RbYO2 in P63/mmc; r2SCAN; magnetic moment per atom 0.00 μB/atom
RuFeTiSi in F-43m; r2SCAN; calculated band gap 0.59 eV
Mg3Ga2S6 in R3; HSE06; calculated E<sub>g</sub>^dir 3.25 eV
hexagonal antiperovskite BiBa<sub>3</sub>N; r2SCAN+rVV10; E<sub>f</sub> -1.09 eV per atom
CeZrRe3Ru in P-3m1; PBE; calculated band gap 0.00 eV
Si: silicon with 1 Pd and 2 H added, and 1 Si removed, in charge state −1, structure c9ffad; r2SCAN; relative energy (starting structure = 0) -2.24 eV
NV⁻ in diamond at (−0.8, −0.8, −0.4)% strain; r2SCAN; zero-phonon energy E<sub>ZPL</sub> 2.099 eV; Huang–Rhys parameter S 2.68; radiative lifetime 21.1 ns; projection of the Stark dipole onto the z axis 2.69 D
BN in F-43m; HSE06+D3; cell volume per atom 5.7 Å³/atom; vs measured: volume 5.91 Å³/atom (diffraction)
Zn<sub>3</sub>CdSe<sub>4</sub> in P-43m; r2SCAN; calculated E<sub>g</sub>^dir 1.57 eV; vs measured: Zn3CdSe4 (alloy, F-43m): band gap 2.46 eV (film, 15 K, photoluminescence)
HfPbO<sub>3</sub> in Pbam; HSE06; calculated E<sub>g</sub>^dir 3.82 eV; vs measured: band gap 3.4 eV (perovskite, optical measurement)
Co<sub>2</sub>BeO<sub>4</sub> in P6<sub>3</sub>mc; r2SCAN; calculated band gap 1.62 eV
TiN-gated stack (high-k: 1.8 nm HfO<sub>2</sub>, IL: 0.4 nm SiO<sub>2</sub>) incorporating 3 N (O plane) and 4 Re (contact plane); PBE; work of separation 6.19 J/m2
UO<sub>5</sub>Se in P2<sub>1</sub>/m; HSE06; calculated E<sub>g</sub>^dir 4.19 eV
NiBaGe<sub>2</sub> in Cmcm; r2SCAN; E<sub>f</sub> -0.47 eV per atom
K<sub>2</sub>SiTeO<sub>6</sub> in R3; r2SCAN; magnetic moment per atom 0.00 μB/atom
Au<sub>2</sub>BaO<sub>4</sub> in Cmmm; HSE06; calculated E<sub>g</sub>^dir 3.34 eV
Zn2BeS3 in Imm2, interstitial H; the study of a defect (r2SCAN+rVV10, against HSE06's band edges); defect formation energy for a midgap Fermi level, minimized over the allowed atomic chemical potentials 2.48 eV
AlAsO4 in Pnma; PBEsol; calculated E<sub>g</sub>^dir 3.47 eV
InBa<sub>2</sub>SbTe<sub>5</sub> in Cmc2<sub>1</sub>; r2SCAN+rVV10; E<sub>f</sub> -1.13 eV per atom
RhAcSi(100) in P2<sub>1</sub>3; r2SCAN; specific surface energy 1.35 J/m2
Ni<sub>2</sub>YbB<sub>2</sub>C(110) in I4/mmm, treated as non-magnetic; r2SCAN; specific surface energy 1.92 J/m2
AlBe<sub>3</sub>ScC<sub>3</sub> in R3m; HSE06; calculated E<sub>g</sub>^dir 2.16 eV
Na2Cd(CO3)2 in R-3; r2SCAN; E<sub>f</sub> -1.71 eV per atom
Zr<sub>2</sub>BaS<sub>4</sub> in I4/mmm; r2SCAN+rVV10; magnetic moment per atom 0.00 μB/atom
Be<sub>2</sub>GeSe<sub>4</sub> in I-4; r2SCAN+rVV10; E<sub>f</sub> -0.63 eV per atom
BiCaO<sub>2</sub>Cl in P2<sub>1</sub>/m; r2SCAN+rVV10, averaged at 300 K; direction-averaged hole mass 1.93 mₑ
ferruccite (NaBF<sub>4</sub>) in Cmcm; HSE06; calculated band gap 10.58 eV
Hg<sub>2</sub>Hf<sub>2</sub>O in P-3m1; HSE06; calculated band gap 0.00 eV
InScRb<sub>2</sub>O<sub>4</sub> in C2/m; r2SCAN; magnetic moment per atom 0.00 μB/atom
Ba<sub>4</sub>Li<sub>3</sub>SiP<sub>2</sub> in Pm; r2SCAN; cell volume per atom 32.0 Å³/atom
Be<sub>2</sub>CaP<sub>2</sub> in P-3m1; r2SCAN; ρ 2.49 g/cc; energy relative to competing phases -120 meV per atom; crystal binding energy relative to isolated atoms 4.15 eV per atom
CdPb<sub>2</sub>TeO<sub>6</sub> in P2<sub>1</sub>/c; r2SCAN; ρ 8.80 g/cc; energy relative to competing phases 15 meV per atom; crystal binding energy relative to isolated atoms 3.87 eV per atom; vs measured: CdPb2TeO6 (monoclinic): density 8.932 g/cm³ (calculated from X-ray cell)